DFT results

Task: estimate the r2SCAN+rVV10 result for MgIn2Cl4 [I4/mmm].
Answer: mean atomic volume 27 A^3/atom

Q: What does r2SCAN+rVV10 give for tetragonal YCo2B2 [I4/mmm, No. 139]?
A: The mean atomic volume is 12 A^3/atom.
In experiments on it, the volume is 11.84 Å³/atom (diffraction).

Task: estimate the r2SCAN result for orthorhombic Li3NbO4 [Cmcm, No. 63].
Answer: mean atomic volume 12 A^3/atom
In the lab, Li3NbO4 (C2/m) shows a volume of 9.39 Å³/atom (20 K, diffraction).

Q: What does r2SCAN+D4 give for tetragonal TeCl4F2 [I4/m, No. 87]?
A: The mean atomic volume is 25 A^3/atom.

Q: What does r2SCAN give for BaCa2Sb2 [P-3m1]?
A: The mean atomic volume is 39 A^3/atom.

Task: estimate the r2SCAN+U result for monoclinic Pb2FeVO6 [Cm, No. 8].
Answer: mean atomic volume 13 A^3/atom

Q: What does r2SCAN+rVV10 give for Ba4H4ICl3 [P4mm]?
A: The mean atomic volume is 25 A^3/atom.

Task: estimate the r2SCAN+D4 result for orthorhombic HgBrF [Pmmn, No. 59].
Answer: mean atomic volume 24 A^3/atom

Q: What does r2SCAN give for cubic CaMg2 [Fd-3m, No. 227]?
A: The mean atomic volume is 28 A^3/atom.
As measured, CaMg2 (P63/mmc) has a volume of 28.74 Å³/atom (293 K, diffraction).

Task: estimate the r2SCAN result for antiperovskite Sc3InB.
Answer: mean atomic volume 21 A^3/atom
Experimentally, it has a volume of 18.96 Å³/atom (diffraction).

Q: What does PBEsol give for CeRhIn [P-62m]?
A: The mean atomic volume is 21 A^3/atom.

Task: estimate the r2SCAN result for tetragonal SrLa2Sc2O7 [I4/mmm, No. 139].
Answer: mean atomic volume 14 A^3/atom

Task: estimate the r2SCAN+rVV10 result for rocksalt ScAs.
Answer: mean atomic volume 20 A^3/atom
Experimentally, it has a volume of 20.39 Å³/atom (diffraction).

Task: estimate the r2SCAN result for C14 Laves phase YbMg2.
Answer: mean atomic volume 27 A^3/atom
Experimentally, it has a volume of 28.33 Å³/atom (diffraction).

Task: estimate the r2SCAN result for tetragonal ordered Hg0.5Zn0.5 [P4/mmm, No. 123].
Answer: mean atomic volume 19 A^3/atom

Task: estimate the r2SCAN+rVV10 result for hexagonal K2SrAu3Sb3 [P6_3/mcm, No. 193].
Answer: mean atomic volume 30 A^3/atom

Q: What does r2SCAN give for TaBeB [I41md]?
A: The mean atomic volume is 10 A^3/atom.

Task: estimate the r2SCAN+rVV10 result for orthorhombic Li2SiTe3 [Cmc2_1, No. 36].
Answer: mean atomic volume 29 A^3/atom

Q: What does r2SCAN give for orthorhombic ScTcB2 [Amm2, No. 38]?
A: The mean atomic volume is 11 A^3/atom.

Q: What does optB86b-vdW give for tetragonal HfH2Br2 [P-4m2, No. 115]?
A: The mean atomic volume is 18 A^3/atom.

Q: What does r2SCAN give for triclinic TiTaH7As4O18 [P1, No. 1]?
A: The mean atomic volume is 11 A^3/atom.

Q: What does r2SCAN give for hexagonal ordered Hf2Te0.5Se0.5 [P-6m2, No. 187]?
A: The mean atomic volume is 22 A^3/atom.

Task: estimate the r2SCAN result for orthorhombic RbLa2CuSe4 [Cmcm, No. 63].
Answer: mean atomic volume 30 A^3/atom

Task: estimate the r2SCAN+rVV10 result for tetragonal Pt3Be4 [I4/mmm, No. 139].
Answer: mean atomic volume 11 A^3/atom